DFT results

PBEsol+D3 predicts that silver tetrathioarsenate [Pmn21] (remark: doubtful: it includes the strain energy of another functional's geometry) has an energy of formation of -0.11 eV/atom.

PBEsol predicts that Sc3CoGa3Ge2 [P-62m] has a density of states within about 0.2 eV of the Fermi level of 0.304 states/eV per atom, a shear modulus (Hill average) of 76.80 GPa, a Young's modulus (Hill average) of 186.3 GPa, an elastic constant C11 of 192.0 GPa, an elastic constant C12 of 60.30 GPa and an elastic constant C13 of 67.05 GPa.

TASK predicts that Mg7MnO8 [P4/mmm] has a largest spin moment on one atom of 4.576 μB and a median energy of the optical transitions of 13.89 eV.

PBEsol gives CsRbRuCl4Br2 [I-4m2] a bulk modulus of 13 GPa.

EAM (force field) gives Ta3W2Mo4 [P-3m1] an elastic constant C44 of 104.3 GPa, a Poisson's ratio (Hill average) of 0.309, a longitudinal speed of sound in a polycrystal of 5.178 km/s, a transverse speed of sound in a polycrystal of 2.720 km/s and an elastic Debye temperature of 356.4 K.

HSE06+D3(BJ) predicts that C10H12N2 [P21/c] (at 2 GPa) has a mean electron mass of 1.13 m_e.

SevenNet-l3i5 (machine-learned potential) gives double perovskite barium magnesium tungstate [Fm-3m] a volume of 14.0 Å³/atom. In the lab, it shows a volume of 13.32 Å³/atom (diffraction).

rev-vdW-DF2 predicts that orthophosphoric acid [Cm] (at 1 GPa) has a volume of 8.7 Å³/atom. Measurements on H3PO4 (P212121) at ambient pressure find a volume of 8.10 Å³/atom (295 K, diffraction).

revTPSS gives CdCoAl4O8 [F-43m] a calculated band gap of 1.86 eV.

PBEsol gives Ba2TlPCl2 [P-6m2] (-0.75% uniaxial strain along [1-100]) (remark: without LO-TO splitting) a top optical phonon of 249 cm-1.

HSE06 predicts that ordered Mg0.5Hg0.5Te [Pmn21] (+0.75% uniaxial strain along [010]) has a calculated band gap of 1.30 eV.

r²SCAN predicts that Al3GaP4S12Se4 [P1] (+0.5% biaxial strain in the (001) plane) has a mean electron mass of 0.86 m_e.

r²SCAN gives LaLuRu2O6 [R3] a net moment of 0.20 μB/atom.

LDA gives Rh8Cu [I4/mmm] (+4.5% shear strain between [001] and [100]) a density of states within about 0.2 eV of the Fermi level of 1.686 states/eV per atom.

MVS predicts that Ge3Se2Te [P3m1] has a hole mass (harmonic mean over directions) of 0.407 m_e.

PBEsol predicts that Fe3Pd2Pt4Ni3 [P2/m] has a net moment of 1.16 μB/atom.

r²SCAN predicts that K2Li4Ac2BiSb3 [Cm] has a volume of 30.9 Å³/atom.

PBEsol predicts that Ca2CrO4 [I4/mmm] has a volume of 11.4 Å³/atom.

HSE06 predicts that Mo2As3 [C2/m] has a density of states within about 0.2 eV of the Fermi level of 0.273 states/eV per atom.

PET-OMAD-S (machine-learned potential) gives Sr2MgTe3 [P-3m1] a volume of 32.3 Å³/atom.

MACE-MPA-0 (machine-learned potential) predicts that Mg2La2Sb2C [I4/mmm] (remark: without LO-TO splitting) has a top optical phonon of 321 cm-1.

HSE06 predicts that r-boron nitride (at 3 GPa) has a mean electron mass of 0.45 m_e.

r²SCAN predicts that Co5Al3 [P3m1] (on the lattice of Cu5Al3) has a bulk modulus of 112 GPa.

r²SCAN gives molybdic anhydride [Cmcm] (+1% uniaxial strain along [100]) a calculated band gap of 0.34 eV. As measured, unstrained MoO3 (orthorhombic layered, Pnma) has a band gap of 3.0 eV.

HSE06 predicts that Cu4CdHgBr8 [Amm2] has a lattice constant a of 8.189 Å, a lattice constant b of 8.186 Å, a lattice constant c of 11.94 Å, a density of 5.005 g/cm³ and a mean distance to the nearest neighbour of 2.507 Å.

PBEsol+DMFT gives Mo2WGe2 [P4/mbm] (on the lattice of Ti2WGe2) a calculated band gap of 0.00 eV.

LDA gives H6SeSBr2 [R3m] (-1% biaxial strain in the (0001) plane) a calculated band gap of 3.95 eV.

PBEsol predicts that Cs4Li2PBi [Amm2] (remark: without LO-TO splitting) has a top optical phonon of 477 cm-1.

PBEsol gives K2PdS2 [Cmc21] a transverse speed of sound in a polycrystal of 2.060 km/s and an elastic Debye temperature of 237.1 K.

r²SCAN gives orthorhombic-I ZrO2 [Pbca] (+1.6% biaxial strain in the (001) plane, other dimensions held) a mean electron mass of 1.42 m_e.

r²SCAN gives CuRhF6 [R-3] a net moment of 0.25 μB/atom.

BLYP gives Sn2CdHgTe4 [P2/m] (remark: doubtful: it includes the strain energy of another functional's geometry) an energy of formation of -0.17 eV/atom.